With MACE-MPA-0 (machine-learned potential), we obtain for NaYSSe [R3m, No. 160] a bulk modulus B0 of 38 GPa.
Calculations on Cd6Zn6S9TeSe2 [P31m] with MACE-MPA-0 (machine-learned potential) yield a bulk modulus B0 of 53 GPa.
Calculations on Mg4N2HF [Imma, No. 74] with PET-MAD-S 1.6 (machine-learned potential) yield a bulk modulus B0 of 96 GPa.
Calculations on Fe2Co2Ge [R-3m, No. 166] with MACE-MPA-0 (machine-learned potential) yield a bulk modulus B0 of 207 GPa.
When HgSe (zinc blende, F-43m) is measured, the bulk modulus is 51.6 GPa (high-pressure elastic constant measurement). With DFT (PBEsol), we obtain for HgSe [Cmc2_1, No. 36] a bulk modulus B0 of 51 GPa.
In the lab, BaSi2 (Pnma) shows a bulk modulus of 27.94 GPa (powder, high-pressure X-ray diffraction). With DFT (PBEsol), we obtain for trigonal BaSi2 [P-3m1] a bulk modulus B0 of 56 GPa.
Calculations on IrAsTe [Pmn2_1, No. 31] with DFT (PBEsol) yield a bulk modulus B0 of 148 GPa.
With DFT (r2SCAN), we obtain for SrAs2SeS3 [P1, No. 1] a bulk modulus B0 of 21 GPa.
Calculations on Sc3Ru2Ni [P4/mmm] with DFT (r2SCAN) yield a bulk modulus B0 of 138 GPa.
Calculations on CdZn4S2Se3 [R3m, No. 160] with Stillinger-Weber (force field) yield a bulk modulus B0 of 71 GPa.
With PET-MAD-S 1.6 (machine-learned potential), we obtain for BaIn4Bi2 [P4_2/mnm, No. 136] a bulk modulus B0 of 30 GPa.
With MACE-MPA-0 (machine-learned potential), we obtain for Cs2PdTe2 [Pbam] a bulk modulus B0 of 18 GPa.